{"compound": "NbCr3C2N2", "space_group": "C2/m", "method": "PBEsol", "volume [Å³/atom]": 8.8}
{"compound": "Y2AuCu", "space_group": "Pmc21", "method": "PBEsol", "volume [Å³/atom]": 22.1}
{"compound": "ε-dititanium nitride", "space_group": "P42/mnm", "method": "MACE-MPA-0 (machine-learned potential)", "volume [Å³/atom]": 12.3, "experiment": "volume 12.37 Å³/atom (diffraction)"}
{"compound": "Mo5Sb4", "space_group": "I4/m", "method": "PBEsol", "volume [Å³/atom]": 19.2}
{"compound": "GaSeO", "space_group": "P1", "method": "PBEsol", "volume [Å³/atom]": 16.6}
{"compound": "Ag2TeCl6", "space_group": "R-3", "system": "biaxially strained by +0.5% in the (11-20) plane", "method": "PET-OMAD-S+D3(BJ) (machine-learned potential)", "volume [Å³/atom]": 23.5}
{"compound": "B5N3As2", "space_group": "Cm", "system": "-2% biaxial strain in the (001) plane", "method": "PBEsol", "volume [Å³/atom]": 8.4}
{"compound": "Ti2CoMg", "space_group": "F-43m", "method": "BEEF-vdW", "remark": "doubtful", "volume [Å³/atom]": 15.6}
{"compound": "Ti7Ni", "space_group": "Im-3m", "method": "HSE06", "volume [Å³/atom]": 16.0}
{"compound": "Ga4Al2P3As3", "space_group": "Pm", "method": "PET-OMat-S (machine-learned potential)", "volume [Å³/atom]": 22.2}
{"compound": "scandium dioxide (ScO2)", "space_group": "Fm-3m", "method": "vdW-DF2", "volume [Å³/atom]": 11.5}
{"compound": "C2H6N10S2", "space_group": "P-1", "system": "at a pressure of 1.5 GPa", "method": "r2SCAN+D3(BJ)-ATM", "volume [Å³/atom]": 9.9}
{"compound": "davemaoite (calcium metasilicate)", "space_group": "Pm-3m", "method": "WC", "volume [Å³/atom]": 9.1, "experiment": "CaSiO3 (P-1): volume 13.23 Å³/atom (diffraction)"}
{"compound": "PbLaN", "space_group": "P4/nmm", "method": "optB88-vdW", "volume [Å³/atom]": 26.3}
{"compound": "carbon dioxide (CO2)", "space_group": "Pa-3", "method": "r2SCAN+D4", "volume [Å³/atom]": 13.9, "experiment": "volume 14.82 Å³/atom (150 K, diffraction)"}
{"compound": "Bi2GeO5", "space_group": "Cmc21", "system": "biaxially strained by -1.5% in the (001) plane", "method": "PBEsol", "volume [Å³/atom]": 14.2, "experiment": "unstrained Bi2GeO5 (Cmc21): volume 14.46 Å³/atom (diffraction)"}